La3HfBi5 (P63/mcm): theory against experiment

Lattice constant a
- calculated, r²SCAN: 9.863 Å
- expt.: 9.751 Å (293 K, X-ray powder diffraction)
- expt.: 9.751 Å (293 K, diffraction)

Volume
- calculated, r²SCAN: 30.71 Å³/atom
- calculated, r2SCAN+rVV10: 30.14 Å³/atom
- expt.: 29.77 Å³/atom (293 K, diffraction)

Lattice constant c
- calculated, r²SCAN: 6.57 Å
- expt.: 6.509 Å (293 K, diffraction)
- expt.: 6.509 Å (293 K, X-ray powder diffraction)